Within r²SCAN, LaNi (space group Cmcm, #63) is found to have an occupied Ni d-state mismatch relative to copper of 1.47 eV.

Al(CO3)(OH)·H2O (space group Cc) was studied in HSE, where its calculated energy gap equals 6.95 eV.

potassium calcium fluoride fluoroperovskite (space group Pm-3m, #221) was studied in r²SCAN, where its V/N equals 17.2 Å³ per atom.

Within r²SCAN, LiMgCoH6 (space group P4/nmm) is found to have a formation energy per atom of -0.34 eV/atom.

Rb2(OH)2·H2O (space group Imm2) was studied in HSE, where its calculated energy gap equals 5.63 eV.

NaTlSe2 (space group R-3m, #166) was studied in r²SCAN, where its total magnetic moment per atom equals 0.00 Bohr magnetons per atom.

CaScMoO4 (space group Pnma) was studied in r2SCAN+U, where its calculated Eg^dir equals 2.86 eV.

As measured, Hg2SnSe4 (I-4) has a volume of 27.55 Å³/atom (diffraction). Hg2SnSe4 (space group I-4) was studied in r²SCAN, where its V/N equals 29.0 Å³ per atom.